Simulation summary

[HSE] LaInS2 (space group R-3m): cell parameter a = 4.245 Å, c = 22.33 Å, calculated density = 4.543 g/cm³, average distance from each atom to its closest neighbor = 2.992 Å, minimum first-shell coordination distance d_min of In = 3.281 Å, maximum distance from In to its first-shell neighbors = 3.281 Å
[GGA-PBEsol] orthorhombic CoLaO3 (space group Imma), at a pressure of 6 GPa: cell parameter a = 5.275 Å, length of lattice vector b = 7.442 Å, c = 5.381 Å, calculated density = 7.731 g/cm³, average distance from each atom to its closest neighbor = 1.990 Å, minimum first-shell coordination distance d_min of La = 2.376 Å; vs experimental value: CoLaO3 (R-3c) at ambient pressure: density = 7280 kg/m³ (298 K, theoretical density from lattice constants)
[HSE] tetragonal HfO2, +1.6% [110] uniaxial strain: cell parameter a = 3.578 Å, c = 5.142 Å, calculated density = 10.62 g/cm³, average distance from each atom to its closest neighbor = 2.058 Å, minimum first-shell coordination distance d_min of O = 2.058 Å, maximum distance from O to its first-shell neighbors = 2.610 Å; vs experimental value: unstrained HfO2 (phase not stated): density = 10 g/cm³
[r²SCAN] hexagonal Sn2CoLa6 (space group P-62m): cell parameter a = 8.464 Å, c = 4.475 Å, calculated density = 6.757 g/cm³, average distance from each atom to its closest neighbor = 3.170 Å, minimum first-shell coordination distance d_min of Co = 2.912 Å, maximum distance from Co to its first-shell neighbors = 2.912 Å
[r²SCAN] Ta2OsIr2NiZn2 (space group C222), at 15 GPa: cell parameter a = 5.730 Å, length of lattice vector b = 17.12 Å, c = 6.733 Å, calculated density = 16.99 g/cm³, average distance from each atom to its closest neighbor = 2.608 Å, minimum first-shell coordination distance d_min of Zn = 2.591 Å
[r²SCAN] cubic BiAlO3: cell parameter a = 3.757 Å, calculated density = 8.890 g/cm³, average distance from each atom to its closest neighbor = 2.034 Å; vs experimental value: BiAlO3 (perovskite, R3c): density = 8.201 g/cm³ (from unit-cell volume)
[PBE+U] Ba3Ni2Ge4O14 (space group C2): cell parameter a = 15.30 Å, length of lattice vector b = 8.284 Å, c = 5.407 Å, angle between the a and c axes of the conventional cell = 94.30 degrees
[r²SCAN] orthorhombic Sn3Si6C (space group Imm2), (001) plane strained biaxially by -0.5%: cell parameter a = 3.887 Å, length of lattice vector b = 3.909 Å, c = 28.46 Å, calculated density = 4.122 g/cm³, average distance from each atom to its closest neighbor = 2.338 Å, minimum first-shell coordination distance d_min of Sn = 2.297 Å
[GGA-PBEsol] orthorhombic PdNiRh4Ti2 (space group Cmmm): cell parameter a = 7.367 Å, length of lattice vector b = 7.669 Å, c = 3.808 Å, calculated density = 10.38 g/cm³, average distance from each atom to its closest neighbor = 2.611 Å
[r²SCAN] Ta3WTi2C6 (space group P-3m1), +0.5% uniaxial strain along [11-20]: cell parameter a = 3.118 Å, c = 15.21 Å, calculated density = 11.56 g/cm³, average distance from each atom to its closest neighbor = 2.192 Å, minimum first-shell coordination distance d_min of Ti = 2.187 Å, maximum distance from Ti to its first-shell neighbors = 2.205 Å
[r²SCAN] cubic CrSi (space group P213): cell parameter a = 4.558 Å, calculated density = 5.618 g/cm³, average distance from each atom to its closest neighbor = 2.283 Å, minimum first-shell coordination distance d_min of Cr = 2.283 Å, maximum distance from Cr to its first-shell neighbors = 2.796 Å; vs experimental value: a = 4.629 Å (cubic B20, X-ray diffraction), density = 5.38 g/cm³ (B20)
[r²SCAN] rhombohedral Pd3Co5 (space group R3m), at a pressure of 10 GPa: cell parameter a = 2.586 Å, c = 49.77 Å, calculated density = 10.61 g/cm³, average distance from each atom to its closest neighbor = 2.497 Å, minimum first-shell coordination distance d_min of Co = 2.411 Å, maximum distance from Co to its first-shell neighbors = 2.612 Å